DFT results

## AgBiS(010) surface in Pnma, film 8.8 angstroms in thickness
PBE results
surface energy: 0.29 J/m2

## rock-salt SrTe in Fm-3m
LAK results
remark: doubtful: it includes the strain energy of another functional's geometry
formation energy: -1.90 eV/atom

## alpha-titanium in P63/mmc, substitutional indium atom, substitution level 1/36
r2SCAN results
substitution energy: -0.51 eV

## ordered SrSe0.5S0.5 in P4/nmm, selenium-site antimony (site 2 of 2), Sb doping level: 25%
PBE results
remark: doubtful
calculated widest gap near the Fermi level: 0.693 eV

## germanane (germanium monohydride) in P-3m1, 2D slab, 1L nanosheet
rev-vdW-DF2 results
electron affinity: 4.02 eV

## β-cristobalite silicon dioxide in I-42d
r2SCAN results
lattice constant a: 4.963 Å
lattice constant c: 7.324 Å
density: 2.212 g/cm³
mean distance to the nearest neighbour: 1.613 Å
shortest distance between two atoms: 1.613 Å
experiment: a = 5.07, c = 7.17 Å (β-cristobalite); SiO2 (hexagonal quartz-like): density 2.65 g/cm³

## zincblende zinc(II) sulfide in F-43m, zinc-site cadmium, substitution level 1/16
r2SCAN results
lattice constant a: 5.418 Å
mean distance from the doped site to its 4 nearest neighbours: 2.507 Å
change in volume per atom: 1.852 %

## Pb6S5Se in C2/m, (100) surface, 12.6 Å film
HSE06@PBE results
calculated smallest direct gap: 1.444 eV

## NbMoSe4 in Cm, 2D slab, 1L nanosheet
r²SCAN+rVV10 results
density of states within about 0.2 eV of the Fermi level: 0.602 states/eV per atom

## AlInGa2As4 in Pm
PBEsol results
density: 5.009 g/cm³
mean distance to the nearest neighbour: 2.473 Å
mean distance from In to its 4 nearest neighbours: 2.586 Å
mean distance from Al to its 4 nearest neighbours: 2.468 Å

## AuCu3Sn4(10-10) surface in P-3m1, film 3.7 angstroms in thickness
PBE results
density of states within about 0.2 eV of the Fermi level: 0.524 states/eV per atom

## Ta2TiC3(10-10) surface in P-3m1, film 10.8 angstroms in thickness
PBEsol results
surface energy: 4.14 J/m2

## 3R-calcium disilicide
SevenNet-0 (machine-learned potential) results
volume: 22.6 Å³/atom
experiment: CaSi2 (P-3m1): volume 22.25 Å³/atom (diffraction)

## S-phase MgCuAl2(010) surface, film 4.6 angstroms in thickness
PBE+D3 results
calculated band gap: 0.00 eV

## Ga2AlP2As(010) surface in Cm, film 5.9 angstroms in thickness
PBEsol results
ionization energy: 5.37 eV

## PtCuAl3(11-20) surface in P3m1, film 8.4 angstroms in thickness
SevenNet-0 (machine-learned potential) results
surface energy: 0.93 J/m2

## TiTaSi2 in P-6m2
PBEsol results
density of states within about 0.4 eV of the Fermi level: 0.501 states/eV per atom

## hexagonal GeSb2Te4 in R-3m, (10-11) surface, 7.5 Å film
PBE results
density of states within about 0.2 eV of the Fermi level: 0.641 states/eV per atom

## ordered Ta0.5Nb0.5Co2 in F-43m, neutral niobium vacancy, 24-atom cell, chemical potentials of the pure elements
PBEsol results
formation energy: 2.75 eV

## NaCl-type lithium hydride, lithium-site gallium, substitution level 1/27
PBE results
substitution energy: 3.13 eV

## Al2PAs in P3m1
SevenNet-l3i5 (machine-learned potential) results
volume: 22.0 Å³/atom

## L12 lanthanum tristannide
rev-vdW-DF2 results
bulk modulus: 52 GPa
experiment: bulk modulus 51.5 GPa (295 K, from elastic constants of the neutron phonon dispersion)

## NbSeSBr2 in Cm
PBE+D3(BJ) results
remark: doubtful
mean electron effective mass: 1.35 m_e

## CuCr2Se4 in I41/amd, copper-site antimony, substitution level 1/4
PET-OMat-S (machine-learned potential) results
substitution energy: 0.96 eV